Computed values

CuC2N3 (space group Cmcm) / HSE06+D3(BJ) / calculated smallest direct gap 3.601 eV / median energy of the optical transitions 6.988 eV
rhombohedral Pb$_{2}$GeCl$_{6}$ (space group R-3m, rhombohedral) / r²SCAN+rVV10 / calculated smallest direct gap 2.905 eV
SrZnO2 (space group R-3m), +2% biaxial strain in the (10-10) plane / DSH / calculated smallest direct gap 5.739 eV [measured: SrZnO2 (Pnma): band gap 3.95 eV (nanostructure, optical absorption edge)]
orthorhombic pentafluorophenylsilver (space group Cmcm, orthorhombic), under +2.25% shear between [001] and [100] / PBE0 / calculated smallest direct gap 5.425 eV
tetragonal Zr$_{3}$Pb$_{4}$O$_{10}$ (space group I4/mmm, tetragonal) / DFT (PBEsol) / calculated smallest direct gap 2.100 eV
CdSiP2 (space group I-42d), -1.6% uniaxial strain along [110] / evGW0@PBEsol / calculated smallest direct gap 1.956 eV [measured: unstrained CdSiP2 (chalcopyrite, I-42d): smallest direct gap 2.65 eV (293 K, thermoreflectance)]
InGaS3 (space group Cmc21), +1% uniaxial strain along [001], other dimensions held / rev-vdW-DF2 / calculated smallest direct gap 1.575 eV [measured: unstrained InGaS3 (P61): band gap 2.73 eV (imaging spectroscopic ellipsometry)]
orthorhombic ordered In$_{0.4}$Al$_{0.6}$As$_{0.6}$Sb$_{0.4}$ (space group Imm2, orthorhombic), ε$_{biax}$ = +1.5% in the (001) plane / AM05 / calculated smallest direct gap 0.433 eV